DFT results

Formula	Space group	System	Theory	Volume [Å³ per atom]	experiment
TaTiB$_4$	Immm, no. 71	-	DFT-r2SCAN	9	-
Mn$_2$SiO$_5$	C2/c, no. 15	-	r²SCAN+U	10	-
Mn$_3$Ca$_2$Ba$_2$O$_9$	Imm2, no. 44	-	DFT-r2SCAN	13	-
ordered NiSe$_{1.5}$S$_{0.5}$	R$\bar{3}$, no. 148	ISPIN = 1	r²SCAN+rVV10	17	-
BeClF	P2$_1$2$_1$2$_1$, no. 19	-	DFT-r2SCAN	16	-
Cr$_2$BeS$_4$	Imma, no. 74	-	DFT-r2SCAN	16	-
MoOsBa$_2$O$_6$	Fm$\bar{3}$m, no. 225	-	r²SCAN+U	13	-
TiNiNaCl$_7$	C2/m, no. 12	-	DFT-PBE	32	-
ReCrF$_6$	P$\bar{1}$, no. 2	-	r²SCAN+U	14	-
CsTl2BrF2	P63/mmc	-	r²SCAN+rVV10	27	-
Zr6Fe14Co8Zn	R3m	-	DFT-r2SCAN	14	-
BaCsBr$_3$	Pnma, no. 62	-	r²SCAN+rVV10	39	-
ilmenite-type BiAgO$_3$	-	-	DFT-r2SCAN	15	volume 14.81 Å³/atom (diffraction)
TmAl2	Fd-3m	-	DFT-PBE	20	-
AlSO2Cl3	No. 2	-	r²SCAN+D4	22	volume 22.58 Å³/atom (168 K, diffraction)
GdRb$_3$F$_6$	P2$_1$/c, no. 14	-	DFT-PBE	22	-